As measured, VNi2Ga (Fm-3m) has a volume of 12.23 Å³/atom (diffraction). VNi2Ga (Fm-3m) was studied in PET-OMat-S (machine-learned potential), where its volume equals 12.1 Å³/atom.
In the lab, NaNbO3 (R-3) shows a volume of 12.83 Å³/atom (diffraction). ilmenite-type NaNbO3 (R-3) was studied in r2SCAN+D3(BJ), where its volume equals 12.6 Å³/atom.
rhombohedral Na2MoBr6 (R-3) (-4.5% uniaxial strain along [11-20]) was studied in r2SCAN+rVV10, where its volume equals 27.9 Å³/atom.
Within DFT-PBEsol, SrPt6B2 (P6/mmm) is found to have a volume of 16.5 Å³/atom.
Within DFT-HSE06, Mn4GaAl (Cmmm) is found to have a volume of 11.3 Å³/atom.
Within DFT-HSE06, GaAl3N2Sb2 (Cmm2) is found to have a volume of 18.8 Å³/atom.
Within DFT-r2SCAN, monoclinic PbTa2O6 (C2/m) is found to have a volume of 14.9 Å³/atom.
Within TM, Ca2HgNP (P4/mmm) is found to have a volume of 19.8 Å³/atom.
cubic HfRh2Cu (Fm-3m) was studied in optB86b-vdW, where its volume equals 14.8 Å³/atom.
Within DFT-r2SCAN, KHg2GaTe4 (I-42m) is found to have a volume of 35.5 Å³/atom.
Within DFT-PBEsol, tetragonal In2AlNAs2 (I-4m2) (+0.5% biaxial strain in the (001) plane) is found to have a volume of 21.8 Å³/atom.
Within HSE12, ScRhNi2 (P4/mmm) (remark: doubtful: it relaxed to a cell whose proportions differ from the given one's by over 8%) is found to have a volume of 13.9 Å³/atom.
Rb2BaPtO4 (I-4m2) was studied in DFT-HSE06, where its volume equals 18.7 Å³/atom.
trigonal Zn2SCl2 (P-3m1) was studied in r2SCAN+D3(BJ), where its volume equals 19.0 Å³/atom.
Within AM05, rhombohedral Ba2Cd3Ge (R-3m) is found to have a volume of 27.4 Å³/atom.
Within DFT-PBEsol, InB3N3As (R3m) is found to have a volume of 10.0 Å³/atom.
tetragonal Ba2NaAuO4 (P4/mmm) was studied in DFT-HSE06, where its volume equals 16.7 Å³/atom.
trigonal SnGe5Se5Te (P3m1) (at 1.5 GPa) was studied in LDA+SOC, where its volume equals 22.2 Å³/atom.
In experiments on unstrained Li2O (Fm-3m), the volume is 8.18 Å³/atom (diffraction). orthorhombic Li2O (Pnma) (+2.4% biaxial strain in the (001) plane) was studied in r2SCAN+D3(BJ)-ATM, where its volume equals 7.7 Å³/atom.
As measured, AgInSe2 (I-42d) has a volume of 27.00 Å³/atom (diffraction). rhombohedral AgInSe2 (R-3m) was studied in DFT (LDA), where its volume equals 21.2 Å³/atom.
Within PET-MAD-S 1.6 (machine-learned potential), triclinic FrCsBr2Cl2 (P-1) is found to have a volume of 41.3 Å³/atom.
NbNi4 (I4/m) was studied in DFT-HSE06, where its volume equals 11.7 Å³/atom.
Within DFT-PBEsol, rhombohedral BaSrPdSi (R3m) is found to have a volume of 34.0 Å³/atom.
Within DFT-r2SCAN, monoclinic NaSr2AcTe4 (P2/m) is found to have a volume of 37.4 Å³/atom.